{"compound": "KInWO4", "space_group": "C2/m", "method": "r2SCAN+rVV10", "net moment [μB/atom]": 0.0}
{"compound": "NaBaAlH6", "space_group": "No. 216", "method": "G₀W₀@r2SCAN", "least direct gap by G0W0 from r2SCAN [eV]": 5.20, "excess of the least direct gap over the band gap by G0W0 from r2SCAN [eV]": 0.13}
{"compound": "ZrGa2", "space_group": "No. 65", "system": "compare: structure", "method": "PBEsol", "volume in PBEsol [Å³ per atom]": 17.30, "formation energy in PBEsol [eV per atom]": -0.628, "observed": "volume 17.69 Å³/atom (diffraction)"}
{"compound": "Cs2K2Ta4S11", "space_group": "No. 5", "method": "r2SCAN", "calculated band gap [eV]": 1.4}